Computed values

- GeBi2Sb2I2 (No. 166), (0001) in-plane biaxial strain of -2.4%: rev-vdW-DF2 (remark: doubtful: the gap is so narrow that the bands may be inverted) conduction-band effective mass 0.09 m_0
- hexagonal diamond Si (P63/mmc): PET-OMAD-S (machine-learned potential) vt (polycrystal) 4.625 km s⁻¹, Debye temperature derived from elastic moduli 563.3 K; vs experiment: Si (Fd-3m): transverse speed of sound 5420 m/s (average value); Si (diamond, Fd-3m): Debye temperature 640 K (300 K)
- ordered W0.375Mo0.625 (No. 5), (001) in-plane biaxial strain of +2.4%: DFT (LDA) DOS near EF (about ±0.2 eV) 0.601 states/eV per atom
- Co6WTa (No. 187), -2% strain applied along the [0001] axis: DFT-PBEsol atomic volume 11.2 Å³/atom
- Ni3PdCo2Fe2 (No. 25): PW91 (remark: doubtful: it includes the strain energy of another functional's geometry) heat of formation -0.02 eV per atom
- GeBiSbTe4 (R3m), -0.5% biaxial strain in the (0001) plane: DFT (LDA) (remark: doubtful: the gap is so narrow that the bands may be inverted) conduction-band effective mass 0.11 m_0
- NiPdMnGe (No. 216): DFT-PBEsol atomic volume 13.1 Å³/atom
- NbZrSi2 (No. 47), at 7.5 GPa: DFT-PBEsol atomic volume 15.7 Å³/atom
- SnSi2CGe2 (No. 156): RPBE (remark: doubtful: it includes the strain energy of another functional's geometry) heat of formation 0.34 eV per atom
- PbHfO3 (Amm2): DFT-PBEsol calculated band gap 2.59 eV; vs experiment: PbHfO3 (perovskite, Pbam): band gap 3.4 eV (optical measurement)
- ZnPdAl2 (Fm-3m): PET-OMAD-S (machine-learned potential) (remark: without LO-TO splitting) highest Γ-point phonon frequency 240 cm-1
- ordered W0.5Mo0.5Te2, nanosheet, biaxial in-plane strain ε = +2%: DFT (LDA) electron affinity 4.08 eV
- ordered In0.5Ga1.5NAs (No. 6), (001) in-plane biaxial strain of +2.25%: PET-MAD-S 1.6 (machine-learned potential) atomic volume 18.0 Å³/atom
- AgSbO3 (No. 148), cell parameters taken from NaSbO3: WC calculated band gap 0.00 eV; vs experiment: AgSbO3 (R-3): optical gap 2.5 eV (at room temperature, by spectroscopic ellipsometry, on a pressed pellet)
- SnCu2Ag (No. 25): MACE-MPA-0 (machine-learned potential) bulk modulus B 87 GPa
- As2SeTe2 (No. 12): PET-OMAD-S+D3(BJ) (machine-learned potential) heat of formation 0.01 eV per atom
- Al6Cu5Rh (No. 47): MACE-MPA-0 (machine-learned potential) G_Hill 36.70 GPa, Young's modulus (Voigt–Reuss–Hill average) 100.8 GPa, νH 0.373, speed of sound (longitudinal, polycrystalline) 5.459 km s⁻¹, vt (polycrystal) 2.453 km s⁻¹, Debye temperature derived from elastic moduli 348.4 K
- InN: PW91 atomic volume 16.5 Å³/atom; vs experiment: volume 15.39 Å³/atom (diffraction)
- C (No. 166): DFT (LDA) atomic volume 8.6 Å³/atom; vs experiment: C (Fd-3m): volume 5.67 Å³/atom (283 K, diffraction)
- IrPd2Ni5Si8 (Pm): r2SCAN+SOC DOS near EF (about ±0.4 eV) 0.286 states/eV per atom
- RbPb2PBr2 (P-6m2), -2% biaxial strain in the (0001) plane: DFT-PBE strain energy 4.248 meV atom⁻¹, half-trace of the in-plane stress tensor (compression negative) -1.010 GPa
- Zn3Cd3Se2Te4 (No. 156), +2% strain applied along the [1-100] axis: DFT-PBE atomic volume 30.7 Å³/atom
- α-quartz SiO2 (No. 154): SCAN atomic volume 12.6 Å³/atom; vs experiment: volume 12.56 Å³/atom (diffraction)
- ScBi2FeO6 (R3), +2% biaxial strain in the (0001) plane: PBEsol+U hole effective mass mh* harmonically averaged over directions 1.291 m_0, maximum site-projected spin moment 4.200 μB, strain energy 9.676 meV atom⁻¹, half-trace of the in-plane stress tensor (compression negative) 5.892 GPa
- AuI (No. 138): PBE0 calculated minimum direct band gap 3.022 eV
- NbTi2PbO6 (No. 123): DFT-PBE (remark: doubtful: it includes the strain energy of another functional's geometry) heat of formation -2.06 eV per atom
- V4HfS5Se5 (No. 156): vdW-DF-cx magnetic moment per atom 0.20 Bohr magnetons per atom
- HfWC2 (P4/mmm): DFT-PBE ρ_calc 14.13 g/cm^3, mean nearest-neighbor separation 2.237 Å, lattice constant a 3.185 Å, c 4.473 Å, mean bond length between the W site and its 6 nearest neighbours 2.247 Å
- D022 Al3Zr: DFT-PBE atomic volume 17.7 Å³/atom
- rock-salt ScN: SevenNet-0 (machine-learned potential) bulk modulus B 174 GPa; vs experiment: bulk modulus 221 GPa (powder, synchrotron XRD in a diamond anvil cell to 53.9 GPa)
- ordered Ga1.5Al0.5O3 (No. 8), -3.6% strain applied along the [010] axis: HSE06@PBE calculated minimum direct band gap 4.467 eV; vs experiment: Ga1.5Al0.5O3 (alloy, monoclinic beta, C2/m): band gap 5.15 eV (film, XPS energy loss onset)
- SnHfSi2O8 (No. 71): SevenNet-0 (machine-learned potential) (remark: without LO-TO splitting) highest Γ-point phonon frequency 871 cm-1